DFT results

With HSE06@PBE, we obtain for BaPbSn2O6 (space group #38) (biaxially strained by -0.5% in the (001) plane) a calculated E_g^dir of 2.844 eV.

With r2SCAN+D3(BJ), we obtain for SiS2 (space group I4/mcm) (on the lattice of SiSe2) a calculated E_g^dir of 3.377 eV.

Calculations on calcium difluoride (CaF2) (space group #225) (uniaxial strain ε = -1% along [111]) with DD-r2SCANH yield a calculated E_g^dir of 12.99 eV. Experiment gives unstrained CaF2 (fluorite, Fm-3m) a smallest direct gap of 11.7 eV (single crystal, Γ15-Γ1 interband transition, above exciton peak, reflection spectra).

Calculations on Ba2BiNbO6 (space group R3) with HSE yield a calculated E_g^dir of 4.013 eV and a hole conductivity effective mass (directional harmonic mean) of 1.898 m0. In experiments on Ba2BiNbO6 (double perovskite, R-3), the smallest direct gap is 3.24 eV (film, UV-vis transmission and reflection).

Calculations on AgZnSeH (space group #166) with r²SCAN yield a calculated E_g^dir of 2.105 eV.

Calculations on Al2SnSe (space group #122) with DD-r2SCANH yield a calculated E_g^dir of 1.694 eV.

With GGA-PBEsol, we obtain for CsLaSn2O6 (space group #123) ([001] axis strained by -1.5%, remaining dimensions unchanged) a calculated E_g^dir of 1.605 eV.

Calculations on GaB4AsSb4 (space group Cm) (-1.2% biaxial strain in the (001) plane) with optB88-vdW yield a calculated E_g^dir of 0.320 eV.